Task: estimate the PBEsol result for perovskite cadmium titanate in Pnma, #62.
Answer: average volume per atom 10.9 Å³ per atom
When CdTiO3 (Pna21) is measured, the volume is 11.03 Å³/atom (diffraction).

Task: estimate the PBEsol result for BaSrTi2O6 (BST50) in Fm-3m, #225.
Answer: average volume per atom 12.3 Å³ per atom

Task: estimate the r²SCAN result for InAl2PAs2 in I-4m2.
Answer: average volume per atom 23.7 Å³ per atom

Q: What does r²SCAN give for Ti2CuAl in P4/mmm, #123?
A: The average volume per atom is 15.1 Å³ per atom.

Q: What does r²SCAN give for Y2Al3N5 in I4/mmm, #139?
A: The average volume per atom is 11.3 Å³ per atom.

Task: estimate the PBEsol result for alpha-quartz silica in P3221, #154 (uniaxial [1-100] strain of -1.5%).
Answer: average volume per atom 12.7 Å³ per atom
Experimentally, unstrained SiO2 (P3121) has a volume of 12.56 Å³/atom (diffraction).

Task: estimate the MACE-MPA-0 (machine-learned potential) result for VSn2 in Fddd, #70.
Answer: average volume per atom 20.4 Å³ per atom
Experiment gives VSn2 (Fddd) a volume of 20.24 Å³/atom (diffraction).

Task: estimate the PBEsol result for ScNbMnCo in P4mm, #99.
Answer: average volume per atom 14.3 Å³ per atom

Task: estimate the MACE-MPA-0+D3(BJ) (machine-learned potential) result for Zr4CAs4 in I4/mmm, #139 (at 6 gigapascals).
Answer: average volume per atom 23.8 Å³ per atom

Task: estimate the AM05 result for AlTaO4 (aluminum tantalate) in I-4m2, #119.
Answer: average volume per atom 11.6 Å³ per atom
As measured, AlTaO4 (C2/m) has a volume of 11.73 Å³/atom (diffraction).

Task: estimate the PBEsol result for TiTa6 in R-3, #148 (+0.75% (0001) biaxial strain).
Answer: average volume per atom 17.6 Å³ per atom

Q: What does PET-MAD-S 1.6 (machine-learned potential) give for PbGe2S3 in P-3m1?
A: The average volume per atom is 22.2 Å³ per atom.